We ran PBE on MgCdSSe (space group P3m1) (-2.4% biaxial strain in the (10-10) plane) and found that its strain energy E_s is 7.154 meV atom⁻¹ and its avg. in-plane stress (+ = tension) is -1.726 GPa.
We ran MACE-MPA-0 (machine-learned potential) on K3RbSeTe4 (space group R3m) and found that its average volume per atom is 45 Å³/atom.
We ran EAM (force field) on the Au-Cu-Al compound AuCu4Al5 (space group Cm, no. 8) (remark: doubtful: it relaxed to a cell whose proportions differ from the given one's by over 8%) and found that its average volume per atom is 16 Å³/atom.
When defect chalcopyrite cadmium selenogallate (+4.5% (001) biaxial strain, out-of-plane dimension fixed) is calculated with HSE06, the calculated band gap E_g is 2.1 eV. Measurements on unstrained CdGa2Se4 (I-4) find a band gap of 2.43 eV.